According to PBEsol, 6H-germanium carbide (initial symmetry P63mc) has a formation energy per atom of 0.36 eV per atom.
According to r²SCAN, VTaNb2N4 [#187] (ordered, space group P-6m2, 9% unlike pairs) has a formation energy per atom of -1.33 eV per atom.
According to LDA, β-GaS [P63/mmc] has a formation energy per atom of -0.76 eV per atom. Measurements on it find a formation enthalpy of -194.1 kJ/mol (298 K).
According to PET-MAD-S 1.6 (machine-learned potential), Hf2NbCN2 [#71] has a formation energy per atom of -1.50 eV per atom.
At the MS2 level, strontium oxide (SrO) [#129] (remark: doubtful: it includes the strain energy of another functional's geometry) shows a formation energy per atom of -2.48 eV per atom. As measured, SrO (Fm-3m) has a formation enthalpy of -592 kJ/mol (298 K, Kubaschewski thermochemical tables).
According to optB88-vdW, ordered Hg0.25Zn0.75S0.75Se0.25 [#156] has a formation energy per atom of -0.72 eV per atom.
According to PBE, Fe6GaSn [#187] (magnetic ordering: ferromagnetic) (remark: doubtful: it includes the strain energy of another functional's geometry) has a formation energy per atom of 0.00 eV per atom.
According to PBE, PdNiAu2Sn4 [#164] has a formation energy per atom of -0.29 eV per atom.
At the PET-OMat-S (machine-learned potential) level, SnGeC [#44] shows a formation energy per atom of 0.58 eV per atom.
According to PET-OMAD-S (machine-learned potential), Cs2AuPCl6 [#123] has a formation energy per atom of -1.09 eV per atom.
At the PBE level, In2AlN2As [Imm2] (remark: doubtful: it includes the strain energy of another functional's geometry) shows a formation energy per atom of -0.20 eV per atom.
According to PBEsol, Sr3CaPtO6 [#167] (remark: doubtful: it includes the strain energy of another functional's geometry) has a formation energy per atom of -2.39 eV per atom.
At the PBEsol level, InCuO [#67] (remark: doubtful) shows a formation energy per atom of -0.47 eV per atom.
According to SevenNet-l3i5 (machine-learned potential), ordered Cs0.5K0.5SnBr3 [#123] has a formation energy per atom of -1.28 eV per atom.
According to r²SCAN, bismuth antimonide (BiSb) [#123] (initial symmetry P4/mmm) has a formation energy per atom of 0.08 eV per atom.
At the PBEsol level, Li2CuAlN2 [Pmn21] (remark: doubtful: it includes the strain energy of another functional's geometry) shows a formation energy per atom of -0.46 eV per atom.